According to B3LYP, C15 Rh2Gd has a unit-cell parameter a of 7.619 Å. Measurements on it find a = 7.525 Å (MgCu2 type). At the r²SCAN+D4 level, monoclinic EuKPSe4 [P21/m, #11] shows a formation energy of -1.2 eV/atom. According to MS2, orthorhombic Ba4B11O20F [Cmc21, #36] has a V/N of 12 A^3/atom. As measured, it has a volume of 12.04 Å³/atom (296 K, diffraction). According to DFT-HSE06, SbSBr [Pnma] has a V/N of 29 A^3/atom. Measurements on it find a volume of 26.75 Å³/atom (diffraction).